Computed values

- ε-TiH2 [I4/mmm]: GGA-PBEsol mean density of states in a window of roughly ±0.2 eV centred on EF 0.379 states/eV per atom, Fermi velocity averaged over the Fermi surface 2.498 10⁵ m/s, free-carrier plasma energy averaged over all directions 3.182 eV, in-plane Drude plasma frequency 3.102 eV, c-axis Drude plasma frequency 3.336 eV, ρ0λ averaged over transport directions 14.96 10⁻¹⁶ Ω m²
- B2 TaMo: PBEsol+SOC mean density of states in a window of roughly ±0.2 eV centred on EF 0.560 states/eV per atom
- tetragonal YPd₂Si₂ [I4/mmm]: r²SCAN mean density of states in a window of roughly ±0.2 eV centred on EF 0.456 states/eV per atom, free-carrier plasma energy averaged over all directions 5.567 eV, in-plane Drude plasma frequency 4.720 eV, c-axis Drude plasma frequency 6.958 eV, ρ0λ averaged over transport directions 11.32 10⁻¹⁶ Ω m², ρλ perpendicular to the c-axis 15.13 10⁻¹⁶ Ω m²
- cubic ZrN [Fm3̄m], with the lattice vectors of TiN: GGA-PBE mean density of states in a window of roughly ±0.2 eV centred on EF 0.251 states/eV per atom, Fermi velocity averaged over the Fermi surface 12.53 10⁵ m/s
- cubic Al [Fm3̄m], uniaxial strain ε = -1% along [001]: GGA-PBEsol mean density of states in a window of roughly ±0.2 eV centred on EF 0.403 states/eV per atom, Fermi velocity averaged over the Fermi surface 14.26 10⁵ m/s, free-carrier plasma energy averaged over all directions 12.39 eV, in-plane Drude plasma frequency 12.44 eV, c-axis Drude plasma frequency 12.29 eV, ρ0λ averaged over transport directions 5.085 10⁻¹⁶ Ω m²; vs lab value: unstrained Al (Fm-3m): plasma energy 14.76 eV (Drude parameter), plasma energy 12.5 eV (298 K, intraband Drude strength, optical), plasma energy 15.2 eV (from fit of measured dielectric function to free-electron model, optical), product of resistivity and mean free path 7.6 10⁻¹⁶ Ω m² (single crystal, by Fuchs' model, residual resistivity against thickness)
- tetragonal In [I4/mmm], uniaxial strain ε = -2.4% along [100]: GGA-PBEsol mean density of states in a window of roughly ±0.2 eV centred on EF 0.436 states/eV per atom, Fermi velocity averaged over the Fermi surface 14.99 10⁵ m/s, free-carrier plasma energy averaged over all directions 10.83 eV, ρ0λ averaged over transport directions 6.929 10⁻¹⁶ Ω m²; vs lab value: unstrained In (I4/mmm): plasma energy 10.9 eV (unrestricted Drude plus two-Lorentz fit)
- cubic ScPt₂Ga [Fm3̄m]: WC mean density of states in a window of roughly ±0.2 eV centred on EF 0.449 states/eV per atom, Fermi velocity averaged over the Fermi surface 7.008 10⁵ m/s
- cubic AuAgIn [F4̄3m]: r²SCAN mean density of states in a window of roughly ±0.2 eV centred on EF 0.385 states/eV per atom, Fermi velocity averaged over the Fermi surface 11.37 10⁵ m/s
- nickeline (NiAs), +1% equibiaxial strain in (112̄0): r²SCAN mean density of states in a window of roughly ±0.2 eV centred on EF 0.466 states/eV per atom, Fermi velocity averaged over the Fermi surface 6.436 10⁵ m/s, free-carrier plasma energy averaged over all directions 6.647 eV, ρ0λ averaged over transport directions 8.557 10⁻¹⁶ Ω m²
- rhombohedral AlCu [R3̄m]: GGA-PBE mean density of states in a window of roughly ±0.2 eV centred on EF 0.312 states/eV per atom, Fermi velocity averaged over the Fermi surface 9.646 10⁵ m/s
- hexagonal Zr₂RuN [P6₃/mmc], with the lattice vectors of Zr₂RuC: LDA mean density of states in a window of roughly ±0.2 eV centred on EF 0.422 states/eV per atom
- IrO2 [P42/mnm], at 4.5 GPa: GGA-PBEsol mean density of states in a window of roughly ±0.2 eV centred on EF 0.456 states/eV per atom, free-carrier plasma energy averaged over all directions 4.019 eV, in-plane Drude plasma frequency 4.337 eV, c-axis Drude plasma frequency 3.292 eV, ρ0λ averaged over transport directions 11.69 10⁻¹⁶ Ω m², ρλ perpendicular to the c-axis 10.45 10⁻¹⁶ Ω m²
- tetragonal RhIrAl₂ [P4/mmm]: LDA mean density of states in a window of roughly ±0.2 eV centred on EF 0.278 states/eV per atom, Fermi velocity averaged over the Fermi surface 4.629 10⁵ m/s
- trigonal TaGaN₂ [P3m1]: r2SCAN+D3(BJ)-ATM mean density of states in a window of roughly ±0.2 eV centred on EF 0.409 states/eV per atom, Fermi velocity averaged over the Fermi surface 3.986 10⁵ m/s, free-carrier plasma energy averaged over all directions 3.994 eV, in-plane Drude plasma frequency 3.603 eV, c-axis Drude plasma frequency 4.679 eV, ρ0λ averaged over transport directions 13.44 10⁻¹⁶ Ω m²
- Hf2Ge [I4/mcm]: r²SCAN mean density of states in a window of roughly ±0.2 eV centred on EF 0.352 states/eV per atom
- CoSn [Pm-3m]: LDA mean density of states in a window of roughly ±0.2 eV centred on EF 1.072 states/eV per atom, spin polarisation of the electronic states near the Fermi level -43.88 %, maximum spin magnetic moment on a single atom 0.370 μB, free-carrier plasma energy averaged over all directions 4.773 eV, ρ0λ averaged over transport directions 8.468 10⁻¹⁶ Ω m²